Calculated properties

Compound & Symmetry & Case & Method & Remark & Calculated band gap [eV] & experiment \\
\hline
Ru2FeAl & Fm-3m & spins up-up-down-down & DFT (LDA) & - & 0.00 & - \\
C6H8N8O8 & C2/m & at 3 GPa & HISS & - & 1.61 & - \\
CaLaAgS2Se & Cmcm & - & hybrid DFT (HSE06) & - & 2.58 & - \\
scandium aluminum indium silicide Sc4AlInSi4 & P4/m & shear strain of +6.75% between the [110] and [001] directions & DFT (LDA) & - & 0.00 & - \\
zincblende AlN & - & shear strain of +4.5% between the [110] and [001] directions & r2SCAN+D3(BJ) & - & 3.76 & unstrained AlN (zincblende, F-43m): band gap = 5.4 eV (indirect) \\
cadmium tin oxide CdSnO3 & R3c & R3 chemical order, 100% hetero-pairs & HISS & - & 3.53 & CdSnO3 (Pnma): band gap = 3.0 eV (powder) \\
Si7Ge2Sn5 & R3m & -1.6% biaxial strain in the (10-10) plane & hybrid DFT (HSE06) & - & 0.23 & - \\
C4S6 & P2_1/c & - & DSH & - & 2.82 & - \\
Ga2S2Te & I41md & +1% uniaxial strain along [100], other dimensions held & DFT (r2SCAN) & - & 2.46 & - \\
In5Ga3Se7S & P3m1 & +2.4% biaxial strain in the (0001) plane, other dimensions held & evGW@r2SCAN & - & 1.31 & - \\
calcium rhodium arsenide CaRhAs & P2_13 & at 6 gigapascals & DFT (r2SCAN) & - & 0.00 & - \\
C22H24S4 & P-1 & - & GW (G0W0@PBE) & - & 3.41 & - \\
HfZrIr2Co2In2 & P-4m2 & -1.6% biaxial strain parallel to (001) & v2-sregTM & - & 0.00 & - \\
lutetium selenide Lu2Se3 & R-3 & at the lattice parameters of Sc2Se3 & DFT (PBEsol) & - & 0.94 & - \\
CaIn2SiO6 & Cc & - & hybrid DFT (HSE06) & - & 3.79 & - \\
Sc3CoCd intermetallic & P6_3/mmc & - & WC & - & 0.00 & - \\
hcp Ar & P63/mmc & at 2 GPa & HSE06+D3 & - & 10.60 & Ar (solid, Fm-3m) at ambient pressure: band gap = 14.16 eV \\
YPt4Ag intermetallic & F-43m & at the lattice parameters of CaPt4Ag & DFT (PBEsol) & - & 0.00 & - \\
palladium niobium oxide PdNb2O6 & C2/m & - & hybrid DFT (HSE06) & doubtful: a missing or small moment may come from starting with too little spin, or none & 1.96 & - \\
BaAg2Ge3 & P6/mmm & on the lattice of BaAg2Sn3 & hybrid DFT (HSE06) & - & 0.00 & - \\
NbFeBC & P4/nmm & - & hybrid DFT (HSE06) & - & 0.00 & - \\
titanium nickel silicide TiNi3Si2 & C2/m & at the lattice parameters of ZrNi3Si2 & HISS & - & 0.00 & - \\
hafnium zirconium sulfide HfZrS4 & P-3m1 & - & HSE06+D3(BJ) & - & 1.63 & - \\
barium iron copper oxide Ba3Fe2CuO8 & Pmmm & - & r2SCAN-L & - & 0.00 & - \\
C4H6Cl10Si4 & P-1 & - & HSE06+D3(BJ) & - & 6.46 & - \\
CrSeBr & C2/m & - & TPSSh & - & 1.67 & - \\
Hf4CN3 & Cmmm & - & revTPSS & - & 0.00 & - \\
Hf3TaS5Te3 & P3m1 & - & HSEsol & - & 0.00 & - \\
WRu6 & Immm & - & DFT (PBEsol) & - & 0.00 & - \\
C5H3I2N & Fmm2 & uniaxial strain ε = -0.75% along [100] & DD-RSH-CAM & - & 5.39 & - \\
Ga2CO & R-3m & - & MGGAC & - & 0.00 & - \\
AuCu2GeTe4 & I-42m & +3% biaxial strain parallel to (001) & hybrid DFT (HSE06) & - & 0.00 & - \\